Computed values

DFT-PBEsol run on cubic Co3Mn [No. 221] finished: electronic DOS in a window of about ±0.2 eV centered on the Fermi energy = 1.371 states/eV per atom, average Fermi velocity = 2.776 10⁵ m/s, degree of spin polarisation around EF = 34.40 %, GH = 167.9 GPa, polycrystalline Young's modulus (Hill) = 387.9 GPa, C11 = 331.5 GPa
DFT-PBEsol run on L12 CuPt3 [No. 221], +3.6% shear strain between [110] and [001] finished: theoretical bandgap = 0.00 eV
DFT-PBEsol run on monoclinic Al2AsGaP2 [No. 8] finished: volume = 21.1 A^3/atom
rSCAN run on fluorite-type PtAl2 [Fm-3m] finished: electronic DOS in a window of about ±0.2 eV centered on the Fermi energy = 0.374 states/eV per atom, average Fermi velocity = 10.37 10⁵ m/s
MACE-MPA-0 (machine-learned potential) run on orthorhombic Ge4TaTi [No. 22], +0.5% biaxial strain in the (100) plane finished: strain energy = 0.884 meV/atom, ⟨σ∥⟩ (tension positive) = 1.748 GPa
HSE06@PBE run on wurtzite cadmium(II) selenide finished: theoretical bandgap = 1.45 eV; vs measured: band gap = 1.8 eV (hexagonal)
SevenNet-0 (machine-learned potential) run on tetragonal NbO6RuSr2 [No. 123] finished: bulk modulus B0 = 158 GPa
DFT (LDA) run on aluminium finished: bulk modulus B0 = 84 GPa; vs measured: bulk modulus = 75 GPa (pure, soft)
PET-OMat-S (machine-learned potential) run on hexagonal molybdenum monophosphide [No. 187], +2.4% biaxial strain in the (0001) plane (remark: without LO-TO splitting) finished: top zone-centre optical mode = 388 cm⁻¹; vs measured: unstrained MoP (P-6m2): highest zone-centre phonon = 409 cm⁻¹ (single crystal, Raman at room temperature)
SCAN run on Se [P3121], -0.75% biaxial strain in the (0001) plane finished: theoretical bandgap = 0.59 eV; vs measured: unstrained Se (grey (trigonal), P3121): band gap = 1.8 eV
LAK run on orthorhombic C3Si3SnTa [No. 25] finished: theoretical bandgap = 0.00 eV
DFT-PBEsol run on trigonal C2SiZr [No. 156] finished: volume = 13.1 A^3/atom
DFT-r2SCAN run on hexagonal CrN2Nb [No. 187] finished: volume = 9.6 A^3/atom
GFN1-xTB (tight binding) run on orthorhombic Al3GaInP5 [No. 44], -1.2% biaxial strain in the (010) plane finished: volume = 22.2 A^3/atom
DFT-PBEsol run on hexagonal Fe4Sb2Zr3 [No. 189], +1.5% uniaxial strain along [11-20] finished: volume = 16.4 A^3/atom
DFT-PBE run on rhombohedral FH6NaO6S [No. 146] finished: ΔHf = -1.11 eV atom⁻¹
PET-OMat-S (machine-learned potential) run on cubic Mn3Pt [No. 221] (remark: not the ground state) finished: bulk modulus B0 = 207 GPa
WC run on rhombohedral Cd2SSe [No. 160], +1% biaxial strain in the (0001) plane finished: conduction-band effective mass = 0.07 mₑ
DFT-PBE run on tetragonal HfO8Zr3 [No. 115], +2.25% biaxial strain in the (100) plane finished: volume = 11.8 A^3/atom
DFT-PBEsol run on cubic NbNiSi [No. 216] finished: volume = 14.7 A^3/atom
Buckingham (force field) run on orthorhombic titanium(IV) oxide [No. 62] finished: energy relative to the rutile phase = 343.8 meV/atom
PET-MAD-S 1.6+D3(BJ) (machine-learned potential) run on trigonal S5SeSn3 [No. 156], +0.75% biaxial strain in the (0001) plane finished: strain energy = 1.300 meV/atom, ⟨σ∥⟩ (tension positive) = 1.171 GPa
MS2 run on rhombohedral scandium orthoaluminate [No. 161], +1.6% biaxial strain in the (0001) plane finished: theoretical direct gap Eg,dir = 5.282 eV
DFT-PBE run on tetragonal AlBi2FeO6 [No. 123] finished: electronic DOS in a window of about ±0.2 eV centered on the Fermi energy = 0.323 states/eV per atom, degree of spin polarisation around EF = -58.11 %, maximum local spin moment = 2.150 Bohr magnetons
PBE+D3(BJ) run on monoclinic PtS4Sn [No. 10] finished: volume = 20.0 A^3/atom
PBE0@PBE run on NaInS2 [Pna21] finished: theoretical bandgap = 3.85 eV; vs measured: NaInS2 (R-3m): band gap = 2.3 eV
PBE+rVV10L run on hexagonal osmium [No. 194] finished: volume = 14.2 A^3/atom; vs measured: volume = 13.99 Å³/atom (diffraction)
DFT (LDA) run on rhombohedral Pb4SSeTe2 [No. 160], +1% biaxial strain in the (0001) plane finished: volume = 29.3 A^3/atom
DFT-r2SCAN run on orthorhombic Ga4PSb3 [No. 25], on the lattice of In4PSb3 finished: mean nearest-neighbour distance = 2.685 Å, mean distance between the gallium site and the 4 closest atoms = 2.771 Å
DFT-PBE run on beta′-AuZn, +1.5% shear strain between [001] and [110] (remark: without LO-TO splitting) finished: top zone-centre optical mode = 135 cm⁻¹
DFT-r2SCAN run on tetragonal BaNbO2P [No. 123] finished: ρ = 5.630 g cm⁻³, mean nearest-neighbour distance = 2.342 Å, lattice parameter along the a axis = 4.187 Å, c-axis length = 4.933 Å, mean distance between the niobium site and the 4 closest atoms = 2.094 Å
PET-OMat-S (machine-learned potential) run on orthorhombic CoMoNbRh [No. 47], at 7.5 GPa finished: volume = 14.0 A^3/atom